{"formula": "thorium uranium carbide (ThUC2)", "sg": "R-3m, #166", "xc": "r²SCAN", "volume [Å³ per atom]": 16.9}
{"formula": "lead neodymium telluride (PbNd4Te3)", "sg": "Cmmm, #65", "xc": "r²SCAN", "volume [Å³ per atom]": 32.8}
{"formula": "strontium niobium oxide (SrNb8O14)", "sg": "Pbam, #55", "xc": "PBEsol", "volume [Å³ per atom]": 12.1, "lab value": "volume = 12.34 Å³/atom (diffraction)"}
{"formula": "sodium indium sulfide (Na3InS3)", "sg": "C2/c, #15", "xc": "r2SCAN+rVV10", "volume [Å³ per atom]": 24.6, "lab value": "volume = 25.03 Å³/atom (diffraction)"}
{"formula": "yttrium bismuth indium sulfide (Y12BiIn11S36)", "sg": "Pm, #6", "xc": "HSE06+D3", "volume [Å³ per atom]": 26.4}
{"formula": "lanthanum lead antimonide (La4PbSb2)", "sg": "I-42d, #122", "xc": "r2SCAN+rVV10", "volume [Å³ per atom]": 33.1}
{"formula": "Mg2PN3", "sg": "Cc, #9", "xc": "r²SCAN", "volume [Å³ per atom]": 10.9, "lab value": "Mg2PN3 (Cmc21): volume = 10.87 Å³/atom (diffraction)"}
{"formula": "NaAsS2", "sg": "P21/c", "xc": "r2SCAN+rVV10", "volume [Å³ per atom]": 22.7, "lab value": "volume = 23.13 Å³/atom (diffraction)"}